First-principles data

C4Cl4S3 (space group P-1), at 3 GPa by EV93 => directional harmonic mean hole mass ⟨1/mh*⟩⁻¹ 3.394 m₀
Al2 La1 Lu1 O6 (space group P4/mmm), pressurized to 12 GPa by SCAN0 => calculated energy gap 5.83 eV
Cl6 Mn1 Ru1 (space group C2/m) by PBEsol+DMFT => maximum PM-phase persistent d-shell moment 4.807 Bohr magnetons, maximum short-time (τ = 0) d-shell moment 4.826 Bohr magnetons
Ir4 Li1 Mg1 Sn4 (space group Pmm2) by r2SCAN => first-shell Mg bond distance (max.) 3.280 Å
Co4 Ga1 Pt4 (space group I4/mmm) by LDA => heat of formation -0.16 eV atom⁻¹
As2 La2 Pt1 (space group P63/mmc), +1.5% isotropic strain within the (0001) plane by HSE06 => electronic density of states near the Fermi level (within about 0.2 eV) 0.057 states/eV per atom
Fe3 Ge1 Sn2 (space group P6/mmm), UUD spin structure by PBEsol (remark: doubtful) => electronic density of states near the Fermi level (within about 0.2 eV) 1.248 states/eV per atom, largest atomic spin magnetic moment 1.939 Bohr magnetons, energy referenced to the calculation started from parallel spins 184.5 meV per Fe atom, spin polarisation of the electronic states near the Fermi level 3.73 %
Cu1 Sb2 Sn1 (space group I-42d) by SevenNet-l3i5 (machine-learned potential) => volume 29.9 Å³ per atom
Cr1 Ni6 Ta1 (space group Pmm2) by PET-OMat-S (machine-learned potential) => K0 207 GPa
Be6CdHgSe8 (space group F-43m) by MACE-MPA-0 (machine-learned potential) (remark: without LO-TO splitting) => maximum zone-center phonon frequency (no LO-TO splitting) 487 cm-1
Ag2 Ba1 (space group Cmmm) by rVV10 (remark: doubtful: it includes the strain energy of another functional's geometry) => heat of formation -0.35 eV atom⁻¹
Ba5Sb2OTe (space group P4/mmm) by PBEsol+D3 => calculated min. direct gap 0.368 eV
Y5PAs4 (space group Immm), +1.6% biaxial strain in the (001) plane by r2SCAN => volume 24.9 Å³ per atom
RbKCu4Cl4I2 (space group Pm) by PBEsol => calculated min. direct gap 2.024 eV
Y2Si2O7 (space group Fd-3m) by SCAN => directional harmonic mean hole mass ⟨1/mh*⟩⁻¹ 1.485 m₀
Ni1 Rh1 V2 (space group Cmcm) by HSE06 (remark: doubtful: it includes the strain energy of another functional's geometry) => heat of formation -0.29 eV atom⁻¹
In5 Ni1 (space group Pmma) by MACE-MPA-0 (machine-learned potential) => Hill-averaged shear modulus GH 12.04 GPa, E_Hill 33.37 GPa, ν_VRH 0.385, polycrystalline longitudinal elastic wave velocity vl 2.918 km/s, polycrystalline transverse sound velocity 1.261 km/s, Debye temperature ΘD from the average sound velocity 148.9 K
Bi2 O6 Se1 (space group Cmce) by MACE-MPA-0 (machine-learned potential) => heat of formation -1.06 eV atom⁻¹
Ca4 Na1 O12 Ta3 (space group Im-3m) by vdW-DF2 (remark: doubtful: it includes the strain energy of another functional's geometry) => heat of formation -3.12 eV atom⁻¹
S3 Se1 Si2 (space group P-1), P-1 configuration, 50% heteroatomic pairs by PET-OMat-S (machine-learned potential) (remark: doubtful: it includes the strain energy of another functional's geometry) => relative energy E_rel (reference: Cm ordering) -0.311 meV per atom
HfV2WO10 (space group P4), at 10 GPa by AM05 (remark: doubtful) => CBM effective mass 1.37 m₀
C4 Si1 Ta2 V1 (space group P3m1) by PBEsol (remark: without LO-TO splitting) => maximum zone-center phonon frequency (no LO-TO splitting) 739 cm-1
Ba3 Ga1 In2 Mg3 (space group P-62m) by LDA (remark: doubtful) => electronic density of states near the Fermi level (within about 0.2 eV) 0.823 states/eV per atom
Al3 In2 P5 (space group R3m) by r2SCAN => heat of formation -0.56 eV atom⁻¹
Nb6 Ti7 (space group R-3m) by PET-OMat-S (machine-learned potential) => elastic modulus C44 35.27 GPa, ν_VRH 0.368, polycrystalline longitudinal elastic wave velocity vl 5.241 km/s, polycrystalline transverse sound velocity 2.392 km/s, Debye temperature ΘD from the average sound velocity 307.9 K
O4 Sr3 Zn1 (space group Amm2), at the lattice parameters of Ba3ZnO4 by evGW0@r2SCAN => optical absorption threshold at 10 per micron 4.030 eV, reflectance R at λ = 589 nm 8.341 %, refractive index n (λ = 589 nm) 1.812, optical extinction coefficient at a wavelength of 589 nm 0.000, refractive index n (λ = 193 nm) 2.114, optical extinction coefficient at a wavelength of 193 nm 0.518
C8H6N2S6 (space group P21/c), pressurized to 1 GPa by HSE06+D3 => a 3.986 Å, unit-cell parameter b 9.829 Å, lattice constant c 14.68 Å, mass per unit volume 1.871 g/cm³, mean NN distance 1.346 Å, shortest bond length from C to its first coordination sphere 1.085 Å [observed: C8H6N2S6 (P21/c): a = 4.046, b = 9.986, c = 14.858 Å (single crystal, 150 K, single-crystal X-ray diffraction, on the paper's own axes)]
As1 Bi2 Li4 P1 Sr4 (space group P-6m2) by TASK => CBM effective mass 0.42 m₀
In4 Pb1 Pd6 Sn1 (space group C2/m) by PBEsol => heat of formation -0.44 eV atom⁻¹
Ga4 Rh2 Zr3 (space group P-6), pressurized to 8 GPa by PBEsol => electronic density of states near the Fermi level (within about 0.2 eV) 0.320 states/eV per atom
Mo3Ga4 (space group Immm) by r2SCAN (remark: doubtful: it includes the strain energy of another functional's geometry) => heat of formation 0.06 eV atom⁻¹
C3 Ga1 Nb4 (space group P63/mmc), -0.8% isotropic strain within the (0001) plane by PBEsol => electronic density of states near the Fermi level (within about 0.4 eV) 0.305 states/eV per atom, strain energy 2.521 meV per atom, avg. in-plane stress (+ = tension) -3.774 GPa